## HfZrSi2O8 (I-4m2), V_O⁰ (site 1 of 2), 36-atom cell
rVV10 results
calculated width of the largest electronic gap close to EF: 2.752 eV
calculated E_gap (HOMO-LUMO): 2.752 eV

## Y2TaNbO8 (P2), V_O⁰ (site 4 of 4), 24-atom cell
PBE0 results
calculated width of the largest electronic gap close to EF: 3.236 eV
calculated E_gap (HOMO-LUMO): 2.569 eV

## Cd2SeTe (P-4m2), Cd_Te⁰, 32-atom cell
HSE06@PBE results
calculated width of the largest electronic gap close to EF: 1.244 eV
calculated E_gap (HOMO-LUMO): 1.244 eV

## BaHfS3 (Pm-3m), Hf_Ba⁰, 40-atom cell
rev-vdW-DF2 results
calculated width of the largest electronic gap close to EF: 0.770 eV
calculated E_gap (HOMO-LUMO): 0.000 eV

## MgZn2O3 (Cm)
PBE0 results
calculated width of the largest electronic gap close to EF: 3.927 eV
calculated E_gap (HOMO-LUMO): 3.927 eV
measured: MgZn2O3 (alloy, P63mc): band gap 3.99 eV (film, optical transmission)

## HfSnSSe3 (P3m1), O_i⁰, 24-atom cell
r2SCAN+rVV10 results
calculated width of the largest electronic gap close to EF: 0.332 eV
calculated E_gap (HOMO-LUMO): 0.332 eV

## K6Si2O7 (P21/c), N_O (site 3 of 4), 1 in 14
r2SCAN0 results
remark: doubtful
calculated width of the largest electronic gap close to EF: 3.839 eV

## Ba2PbSnO6 (C2/m), V_O⁰ (4-fold site), 30-atom cell
PBE+D3 results
remark: doubtful
calculated width of the largest electronic gap close to EF: 0.673 eV

## LiHS (Pmc21), V_S⁰ (site 2 of 2), 24-atom cell
HSE06@PBE results
calculated width of the largest electronic gap close to EF: 4.820 eV
calculated E_gap (HOMO-LUMO): 4.820 eV

## Li3CrO4 (Pmn21), F_O (site 2 of 3), 12.5% F
r2SCANh results
calculated width of the largest electronic gap close to EF: 1.493 eV
calculated E_gap (HOMO-LUMO): 1.404 eV
total spin magnetic moment of the cell: 3 Bohr magnetons
highest spin moment of any atom: 1.827 Bohr magnetons

## K4ICl3 (Pm-3m), neutral K vacancy (next to 6 Cl), 32-atom cell
PW91 results
calculated width of the largest electronic gap close to EF: 5.050 eV
calculated E_gap (HOMO-LUMO): 0.000 eV

## Mo2S3Se (P-6m2)
PBE+D3(BJ) results
calculated width of the largest electronic gap close to EF: 0.288 eV
calculated E_gap (HOMO-LUMO): 0.288 eV
measured: Mo2S3Se (alloy, P63/mmc): optical gap 1.79 eV (1 layer, photoluminescence)